Compound	Symmetry	System	Functional	Remark	Highest zone-center phonon [cm⁻¹]	experiment
zinc-blende Si$_{0.5}$Ge$_{0.5}$	F$\bar{4}$3m, No. 216	at 6 GPa	GFN1-xTB (tight binding)	without LO-TO splitting	375	Si0.5Ge0.5 (diamond-type random alloy, Fd-3m): highest zone-centre phonon 490 cm⁻¹ (film, 300 K, Raman scattering)
Sr$_{2}$TiNbO$_{6}$	P4/mmm, No. 123	-	MACE-MPA-0 (machine-learned potential)	without LO-TO splitting	562	-
WSe$_{2}$	-	sheet	DFT-PBEsol	without LO-TO splitting	308	-
TaTe$_{4}$	P4/mcc, No. 124	-3.6% biaxial strain in the (001) plane	PET-MAD-S 1.6 (machine-learned potential)	without LO-TO splitting	170	-